First-principles data

CsZnPO4 (Pna21) was studied in r2SCAN meta-GGA, where its average volume per atom equals 16.8 Å^3/atom. In experiments on CsZnPO4 (Pna21), the volume is 16.83 Å³/atom (diffraction).
a monoclinic La3Mg7Ir4(40-1) slab (#12) was studied in r2SCAN meta-GGA, where its specific surface energy equals 1.00 J/m2.